GFN1-xTB (tight binding) run on InGa2As3 in Imm2 finished: V/N = 24.4 Å³ per atom
PET-MAD-S 1.6 (machine-learned potential) run on Sn3As4 in Fd-3m finished: V/N = 27.0 Å³ per atom
DFT-PBE run on CdFeO2 in Pmmm finished: V/N = 12.1 Å³ per atom
PBE+D3(BJ) run on cubic GaAs finished: V/N = 22.9 Å³ per atom; vs experimental value: volume 22.59 Å³/atom (diffraction)